Simulation summary

* WC-type VN: DFT-PBEsol resistivity times mean free path, ρλ (along c) 55.75 10⁻¹⁶ Ω m²
* Ca$_4$SeSF$_4$ (space group C2/m, #12): r2SCAN+D3(BJ)-ATM mean electron mass 0.62 electron masses
* Mg$_2$SiO$_4$ (space group Imma, #74): DFT-PBEsol energy of formation -2.76 eV per atom [measured: Mg2SiO4 (forsterite, Pnma): formation enthalpy -2178.5 kJ/mol (298 K)]
* Al$_5$Bi$_2$AsSe$_3$ (space group Pmm2, #25): DFT (LDA) mean electron mass 0.14 electron masses
* YNbO$_4$ (space group F$\bar{4}$3m, #216): DFT-r2SCAN lowest optical phonon at the zone centre (negative if imaginary) 47.35 cm⁻¹, mean electronic relative permittivity 2.224, long-wavelength refractive index (mean over directions) 1.492, birefringence (extraordinary less ordinary index) 0.000
* Y2BiO2 (space group I4/mmm), +3% uniaxial strain along [100]: r2SCAN+SOC volume 20.3 Å³ per atom
* Si$_3$Ge$_2$Sn (space group I$\bar{4}$m2, #119), +2.4% [001] uniaxial strain: OFR2 energy relative to the unstrained cell 2.977 meV/atom, uniaxial stress, positive in tension 2.263 GPa
* Hf$_2$ZrTiN$_4$ (space group P4mm, #99): PET-OMat-S (machine-learned potential) lowest optical phonon at the zone centre (negative if imaginary) 108.6 cm⁻¹
* Lu$_2$AuZn (space group Pm, #6): MACE-MPA-0 (machine-learned potential) shear modulus (Hill average) 15.26 GPa, Young's modulus (Hill average) 42.67 GPa, Poisson's ratio (Hill average) 0.398, longitudinal speed of sound in a polycrystal 2.812 km/s, transverse speed of sound in a polycrystal 1.159 km/s, elastic Debye temperature 138.6 K
* Al$_2$LaInSi (space group I4mm, #107): DFT-r2SCAN density 5.120 g/cm³, mean distance to the nearest neighbour 2.755 Å, lattice constant a 4.369 Å, lattice constant c 11.41 Å, mean distance from the Al site to its 8 nearest neighbours 2.870 Å
* CdSc$_2$S$_4$ (space group P$\bar{4}$2m, #111): N12 lowest optical phonon at the zone centre (negative if imaginary) 62.24 cm⁻¹, mean electronic relative permittivity 5.151, long-wavelength refractive index (mean over directions) 2.269, birefringence (extraordinary less ordinary index) -0.087
* CuAlSnSe4 (space group I-4), -1% biaxial strain in the (001) plane: DFT-HSE06 lattice constant a 5.604 Å, lattice constant c 11.21 Å, density 4.954 g/cm³, mean distance to the nearest neighbour 2.431 Å, shortest distance from Al to its first shell of neighbours 2.403 Å, longest distance from Al to its first shell of neighbours 2.403 Å
* Ni$_2$CuSn (space group I4/mmm, #139), biaxially strained by -2% in the (001) plane: PET-MAD-S 1.6 (machine-learned potential) volume 12.7 Å³ per atom [measured: unstrained Ni2CuSn (Fm-3m): volume 13.05 Å³/atom (diffraction)]
* HfZrNiS$_4$ (space group Cm, #8): DFT-r2SCAN volume 19.1 Å³ per atom
* ScNi2P2 (space group P-3m1): SCAN+rVV10 volume 14.2 Å³ per atom
* SrF2 (space group P-62m): DFT-r2SCAN density 4.781 g/cm³, mean distance to the nearest neighbour 2.493 Å, lattice constant a 6.384 Å, lattice constant c 3.709 Å, mean distance from the Sr site to its 9 nearest neighbours 2.566 Å [measured: SrF2 (Fm-3m): density 4.2 g/cm³]
* Ti2WAl (space group P4/mmm): MS2 (remark: doubtful: it includes the strain energy of another functional's geometry) energy of formation -0.26 eV per atom
* Fr$_2$TlInI$_6$ (space group Fm$\bar{3}$m, #225): PBEsol+D3(BJ)-ATM+SOC (remark: without LO-TO splitting) top optical phonon 140 cm⁻¹
* Ti3NbAl4 (space group C2/m): DFT-r2SCAN resistivity at 300 K 21.6 μΩ cm
* α-As2Te3 (space group C2/m): HSE06+D3 lattice constant a 14.47 Å, lattice constant b 3.993 Å, lattice constant c 9.924 Å, density 6.199 g/cm³, mean distance to the nearest neighbour 2.681 Å, β of the conventional cell 95.33 ° [measured: a = 14.4 Å (300 K, on the paper's own axes), density 6.25 g/cm³ (monoclinic)]
* Al$_4$NAs$_2$Sb (space group I$\bar{4}$, #82), constrained to the Ga$_4$NAs$_2$Sb lattice: BEEF-vdW lowest optical phonon at the zone centre (negative if imaginary) 107.1 cm⁻¹
* CaMo$_2$O$_4$ (space group I4$_1$/amd, #141), +2.4% [100] uniaxial strain: PBEsol+DMFT largest lasting moment of a d shell in the paramagnet 1.721 μB, largest instantaneous moment of a d shell 2.219 μB
* TaPdCu (space group P-6m2): DFT (LDA) energy of formation -0.20 eV per atom
* CrF6 (space group R-3), at 2 GPa: r2SCAN+rVV10 (remark: doubtful) lattice constant a 4.605 Å, lattice constant c 12.66 Å, change in volume -8.011 %
* Ru$_3$Co$_2$Al$_5$ (space group P2/m, #10): MACE-MPA-0 (machine-learned potential) energy of formation -0.64 eV per atom
* AgAl2AsTe2 (space group I-4m2): PET-MAD-S 1.6 (machine-learned potential) lowest optical phonon at the zone centre (negative if imaginary) 39.80 cm⁻¹, mean lattice thermal conductivity at 300 K 3.114 W/(m K), lattice thermal conductivity across the c axis at 300 K 3.840 W/(m K), mean lattice thermal conductivity at 300 K with a single isotope of each element 3.144 W/(m K)
* Hf2Se4I3Br (space group P1): BEEF-vdW volume 34.2 Å³ per atom
* BiNbO4 (space group I41/a): DFT-r2SCAN energy of formation -2.28 eV per atom
* Rb$_2$H$_2$Te (space group C2/c, #15): PET-OMat-S (machine-learned potential) energy of formation -0.63 eV per atom
* MgAgF$_4$ (space group P2$_1$/c, #14): SevenNet-l3i5 (machine-learned potential) lowest optical phonon at the zone centre (negative if imaginary) 58.65 cm⁻¹
* Ti$_2$Ga$_3$B (space group Imm2, #44): r2SCAN+D3(BJ) energy of formation -0.25 eV per atom
* Na$_2$HgGeSe$_4$ (space group I$\bar{4}$2m, #121): r2SCAN+SOC energy of formation -0.72 eV per atom